DFT results

According to r2SCAN meta-GGA, rhombohedral Cs3(CO3)F (R-3c) has a high-frequency dielectric constant ε_∞ (r2SCAN) of 2.48. According to r2SCAN meta-GGA, monoclinic Al2Te4O11 (P21/c) has a high-frequency dielectric constant ε_∞ (r2SCAN) of 3.88. According to r2SCAN meta-GGA, tetragonal La2O2Te (lanthanum oxytelluride) (I4/mmm) has a high-frequency dielectric constant ε_∞ (r2SCAN) of 6.18. At the r2SCAN meta-GGA level, tetragonal mercury cadmium beryllium sulfide HgCdBe2S4 (I-42m) shows a high-frequency dielectric constant ε_∞ (r2SCAN) of 5.99. According to r2SCAN meta-GGA, monoclinic lanthanum niobium oxide LaNb7O12 (P21/c) has a high-frequency dielectric constant ε_∞ (r2SCAN) of 9.78. At the r2SCAN meta-GGA level, cubic Mg3SbN (Pm-3m) shows a high-frequency dielectric constant ε_∞ (r2SCAN) of 10.41. At the r2SCAN meta-GGA level, monoclinic Cu2C6N5H4Br (Cc) shows a high-frequency dielectric constant ε_∞ (r2SCAN) of 4.36. At the r2SCAN meta-GGA level, Sr2Ca2Bi2O (I4/mmm) shows a high-frequency dielectric constant ε_∞ (r2SCAN) of 8.29. At the r2SCAN meta-GGA level, monoclinic magnesium tungstate shows a high-frequency dielectric constant ε_∞ (r2SCAN) of 4.10. According to r2SCAN meta-GGA, Ca4TeS3 (R3m) has a high-frequency dielectric constant ε_∞ (r2SCAN) of 3.66. According to r2SCAN meta-GGA, wurtzite lithium chloride has a high-frequency dielectric constant ε_∞ (r2SCAN) of 2.39. Experimentally, LiCl (Fm-3m) has an electronic permittivity of 2.8 (square of refractive index). According to r2SCAN meta-GGA, cristobalite-type boron phosphate has a high-frequency dielectric constant ε_∞ (r2SCAN) of 2.53. Measurements on BPO4 (I-4) find an electronic permittivity of 2.7 (tetragonal I-4, single crystal, in the basal plane, 300 K, FTIR reflectivity). According to r2SCAN meta-GGA, orthorhombic barium lanthanum selenide Ba2La2Se5 (Cmce) has a high-frequency dielectric constant ε_∞ (r2SCAN) of 6.42. At the r2SCAN meta-GGA level, tetragonal sodium gallium telluride NaGaTe2 (I4/mcm) shows a high-frequency dielectric constant ε_∞ (r2SCAN) of 7.97. At the r2SCAN meta-GGA level, tetragonal MgZnGe2As4 (I-4) shows a high-frequency dielectric constant ε_∞ (r2SCAN) of 11.71. At the r2SCAN meta-GGA level, triclinic lutetium zirconium oxide Lu4Zr3O12 (P-1) shows a high-frequency dielectric constant ε_∞ (r2SCAN) of 4.30.